Calculated properties

| formula | space group | case | functional | result | observed |
|---|---|---|---|---|---|
| In5As4Sb | Imm2 | (100) surface, 4.4 Å film | DFT (PBEsol) | ionization potential 5.04 eV | - |
| N2 Sr1 Ti1 | P4/nmm, No. 129 | (100) surface plane, 9.6 Å thick layer | HSE12+SOC | computed minimum direct band gap 2.920 eV | bulk N2 Sr1 Ti1 (P4/nmm): band gap = 1.63 eV (polycrystal, optical absorption edge) |
| C2 Si2 U3 | I4/mmm, No. 139 | neutral interstitial B (B<sub>i</sub>), 35-site supercell | rVV10 | mean density of states in a window of roughly ±0.4 eV centred on E<sub>F</sub> 1.567 states/eV per atom; spin polarization around the Fermi energy 28.62 %; total magnetization of the cell 12.57 μ_B; maximum local spin moment 1.315 μ_B | - |
| B1 Ir4 Mg2 Sc2 | I4/mmm, No. 139 | - | DFT (PBEsol) | mean density of states in a window of roughly ±0.4 eV centred on E<sub>F</sub> 0.298 states/eV per atom | - |
| Au1 In1 Mg1 | - | film with its surfaces parallel to the (110) planes, thickness ≈ 9 Å | PBEsol+D3(BJ) | electron work function 4.16 eV | - |
| B2 Ir1 Ni3 | C2/m, No. 12 | (100) surface plane, 11.3 Å thick layer | DFT (PBEsol) | mean density of states in a window of roughly ±0.2 eV centred on E<sub>F</sub> 0.532 states/eV per atom | - |
| Mo3 Ta5 | C2/m, No. 12 | (010) surface plane, 8.0 Å thick layer | HISS | electron work function 3.80 eV | - |
| Ac1 Br1 F1 I1 | - | neutral I antisite on the Br site (I<sub>Br</sub>) in a sheet, 36-site supercell | HISS | computed widest DOS gap near the Fermi level E<sub>F</sub> 5.059 eV; computed E<sub>LUMO</sub> − E<sub>HOMO</sub> 5.059 eV | - |